Simulation summary

Cu₅NiRh₄ (P3m1), +0.5% biaxial strain in the (0001) plane
functional: DFT (r2SCAN)
mean density of states in a window of roughly ±0.2 eV centred on EF: 0.843 states/eV per atom
spin polarisation in the vicinity of the Fermi level: -17.12 %
maximum local spin moment: 0.830 μB
strain energy: 0.849 meV atom⁻¹
average in-plane normal stress (+ tensile, − compressive): 1.992 GPa

ordered CsAl₀.₅Ga₀.₅S₂ (C2)
functional: DFT-PBEsol
average Cs-site bond length (12 nearest neighbors): 3.880 Å

B₃Sb₂As (P3m1)
functional: hybrid DFT (HSE06)
theoretical lowest direct band-gap energy E_dir: 1.772 eV
directional harmonic mean hole mass ⟨1/mh*⟩⁻¹: 0.216 m₀

Ni₂Pd₂Ag₄Fe₁₁Mn (I4mm)
functional: BEEF-vdW
mean density of states in a window of roughly ±0.4 eV centred on EF: 0.949 states/eV per atom
spin polarisation in the vicinity of the Fermi level: -47.34 %
maximum local spin moment: 3.269 μB

SrNbNO2 (P4mm)
functional: vdW-DF3-opt2
energy relative to the Ima2 phase: 33.65 meV atom⁻¹

ZnAl₅Y₄ (Amm2)
functional: DFT (r2SCAN)
longest Al bond length in the first coordination shell: 2.652 Å

TeO3 (R-3c), -0.8% uniaxial strain along [0001]
functional: DFT (r2SCAN)
average volume per atom: 11.5 Å³/atom
experiment: unstrained TeO3 (R-3c): volume 11.35 Å³/atom (diffraction)

Be₂Cd₃Te₅ (R3m)
functional: DFT (r2SCAN)
conduction-band effective mass: 0.14 m₀

La4CoBiSb (Amm2), +3% uniaxial strain along [100]
functional: MACE-MPA-0 (machine-learned potential)
average volume per atom: 30.3 Å³/atom

AgPd₂Cr (P4/mmm), at 16 GPa
functional: rVV10
average volume per atom: 14.5 Å³/atom

LiCuCl3 (Cmc21)
functional: PET-OMat-S (machine-learned potential)
remark: doubtful: it includes the strain energy of another functional's geometry
formation energy: -1.14 eV/atom

NaSr4Ta3O12 (Im-3m)
functional: MACE-MPA-0 (machine-learned potential)
average volume per atom: 13.9 Å³/atom

SnNi₅Mg (P4/mmm), on the lattice of MgPd5Sn
functional: PET-OMat-S (machine-learned potential)
bulk modulus K: 27 GPa

ordered Hf₀.₅Ti₀.₅TaSi₂ (Pmmm)
functional: r2SCAN+SOC
average volume per atom: 15.7 Å³/atom

AlIn₂Sb₃ (Imm2)
functional: PET-OMat-S+D3(BJ) (machine-learned potential)
lowest ω_opt(Γ) (< 0 if imaginary): 38.89 1/cm

Ni₂Co₂Fe₃Mn₃ (P4mm)
functional: PBEsol+DMFT
largest long-lived d-shell local moment in the paramagnetic state: 1.681 μB
largest instantaneous d-shell moment m_inst: 2.517 μB
quasi-particle mass in units of the bare band mass: 2.648